Computed values

| Crystal | Symmetry | Case | Method | Remark | Calculated bandgap [eV] | expt. |
|---|---|---|---|---|---|---|
| Au3Cl3F4 | No. 2 | - | r2SCAN+rVV10 | - | 1.76 | - |
| NdTc2Si2 | I4/mmm | no spin | DFT (r2SCAN) | 4f levels left out | 0.00 | - |
| K3As | No. 194 | - | evGW0 | - | 1.10 | - |
| Sc2Cl3 | No. 12 | - | hybrid DFT (HSE06) | - | 1.07 | - |
| delafossite YCuO2 | No. 166 | - | hybrid DFT (HSE06) | - | 3.91 | YCuO2 (phase not stated): optical gap = 3.5 eV |
| Cs2HgTa2O7 | No. 44 | - | DD-r2SCANH with spin-orbit coupling | - | 3.16 | - |
| BaGa2Te4 | No. 97 | - | hybrid DFT (HSE06) | - | 1.25 | - |
| LuAgSe2 | No. 166 | - | hybrid DFT (HSE06) | - | 2.54 | - |
| CaBe(CO3)2 | C2221 | - | DD-r2SCANH | - | 10.07 | - |
| CsAuAsSe3 | No. 12 | - | hybrid DFT (HSE06) | - | 1.25 | - |
| CaIn2P2 | No. 194 | - | DD-r2SCANH with spin-orbit coupling | - | 1.26 | - |
| RbSb4F13 | No. 1 | - | r2SCAN+D3 | - | 4.83 | - |
| Ba2Bi2O5 | C2/m | - | DFT (r2SCAN) | - | 2.34 | - |
| NaMnF4 | No. 15 | - | r2SCAN+U+rVV10 | - | 2.92 | - |
| POI3 | C2/m | - | rev-vdW-DF2 | - | 1.70 | - |
| Ra3In2O5Cl2 | I4/mmm | - | hybrid DFT (HSE06) | - | 2.51 | - |
| NbF4 | No. 139 | - | DFT (r2SCAN) | - | 1.04 | - |
| K2HfI6 | No. 164 | - | hybrid DFT (HSE06) | - | 3.03 | - |
| SrBe2CrN4 | P31c | - | hybrid DFT (HSE06) | - | 1.94 | - |
| HgCl | No. 33 | - | hybrid DFT (HSE06) | - | 3.54 | HgCl (I4/mmm): band gap = 3.5 eV |
| AgLuAu2Cl6 | No. 2 | - | hybrid DFT (HSE06) | - | 3.40 | - |
| SnTaS2 | No. 194 | - | DFT (r2SCAN) | - | 0.00 | band gap = 0 eV (a metal, no gap) |
| CuPS3 | No. 136 | - | hybrid DFT (HSE06) | - | 2.24 | band gap = 2.2 eV (298 K, UV-vis diffuse reflectance) |
| TlC4F | No. 1 | - | r2SCAN+rVV10 | - | 0.13 | - |